First-principles data

We ran r2SCAN meta-GGA on HgNdMgNa (F4̄3m) (uniaxial strain ∥ [001]: +1%) (remark: not the ground state) and found that its calculated band gap is 0.00 eV. We ran PBE0@PBE on AlGa₃N₄ (Pm) (-2% (001) biaxial strain) and found that its calculated E_g^dir is 4.307 eV. In the lab, AlGa3N4 (alloy, P63mc) shows a band gap of 3.95 eV (film, 106 nm, 300 K, spectroscopic ellipsometry). When niccolite (NiAs) is calculated with GGA-PBEsol, the volumetric mass density is 7.949 g/cc, the mean distance to the closest neighbouring atom is 2.423 angstrom, the lattice constant a is 3.606 angstrom, the c is 4.958 angstrom and the mean distance d_avg of the 8 nearest atoms from the Ni site is 2.437 angstrom. Experiment gives NiAs (P63/mmc) a density of 7.784 g/cm³ (niccolite, specific gravity) and a = 3.61, c = 5.03 Å (NiAs type, composition may deviate from nominal). We ran MACE-MPA-0 (machine-learned potential) on NiPtGe₂ (P2₁/m) (+0.75% (001) biaxial strain) and found that its atomic volume is 15.5 A^3/atom.